DFT results

According to r²SCAN+D3(BJ)-ATM, the (001) surface of AuBe (space group P213) (11.6 Å film) has a work function of 4.8 eV.

According to AM05, a (100)-oriented surface of PdNiGeSi (space group Pmn2₁, #31) (5.1 Å slab) (remark: doubtful: it includes the strain energy of another functional's geometry) has a surface energy of 1.5 J/m2.

At the r²SCAN+D4 level, quartz (silicon(IV) oxide) (space group P3₂21, #154) shows a calculated smallest direct gap of 6.875 eV. Measurements on SiO2 (P42/mnm) find an optical gap of 8.75 eV (single crystal, 290 K, optical absorption threshold).

At the PBE+D3(BJ) level, an isolated sheet of ZrSnS₄ (space group P2/m, #10) (4 ML) shows an ionization energy of 6.5 eV.